First-principles data

With DFT-PBE, we obtain for rhombohedral Li₄Cl₃Br(112̄0) surface (#166) (5.6-Å-thick slab) an electron affinity of 1.91 eV. Calculations on a (10-10) film of CdSe (about 15 Å thick, with S for the outermost Se) with DFT-PBEsol yield an electron affinity of 4.73 eV. With DFT-PBE, we obtain for a neutral H interstitial in cubic ZrO2 (Fm-3m) (24-atom cell) a net spin moment of the cell of 1 μB. With r2SCAN+D3(BJ), we obtain for a neutral missing hydrogen atom in β-AlH₃ (64-site supercell) a largest spin moment on one atom of 0.067 μB. Calculations on rhombohedral GaAl₃O₆(112̄0) surface (#148) (7.3-Å-thick slab) with DFT-HSE06 yield an electron affinity of 3.98 eV. Calculations on substitutional bismuth in Si-II (1 in every 32 substituted) with DFT (LDA) yield a density of states within about 0.4 eV of the Fermi level of 0.353 states/eV per atom. Calculations on monoclinic MgPb₃I₈ (#10) with PBE0@PBE yield a computed band gap of 3.76 eV. With DFT-HSE06, we obtain for rhombohedral GeBiSbTe₄ (#160) a computed band gap of 0.41 eV. When GeBiSbTe4 (trigonal, R-3m) is measured, the band gap is 0.2 eV. Calculations on hexagonal CdTe (#186) with DFT-PBEsol yield a volume of 33.9 Å³/atom. Experiment gives CdTe (F-43m) a volume of 34.01 Å³/atom (diffraction). Calculations on substitutional antimony on the sulfur site (3-fold site) in rhombohedral Bi₂S₃ (#166) (doped with 8.33% antimony) with r2SCAN+D3(BJ) yield a lattice constant a of 4.038 Å, a lattice constant c of 27.92 Å, a mean distance from the doped site to its 3 nearest neighbours of 2.992 Å and a change in volume per atom of 0.779 %. Calculations on a sheet of hexagonal GaTe (#194) (1L) with DFT (LDA) yield an ionization potential of 5.38 eV. In the lab, GaTe (C2/m) shows an ionisation energy of 4.95 eV. Calculations on trigonal MgZn₃S₂Se₂(112̄0) surface (#156) (8.0-Å-thick slab) with MACE-MPA-0 (machine-learned potential) yield a surface energy of 0.31 J/m2. With DFT-PBEsol, we obtain for the (010) surface of Mg2Bi (Amm2) (5.3 Å film) a work function of 3.26 eV. Calculations on the (010) surface of GaAlSb2 (Cm) (5.6 Å film) with DFT (LDA) yield a density of states within about 0.2 eV of the Fermi level of 0.354 states/eV per atom. Calculations on a sheet of monoclinic CaCdCl₄ (#12) (2 layers thick) with PBEsol+D3(BJ) yield an electron affinity of 4.15 eV. With DFT-PBEsol, we obtain for In substituting for Sn (site 2 of 2) in SnSi2Ge3 (P1) (1 in 4) a substitution energy of 0.32 eV.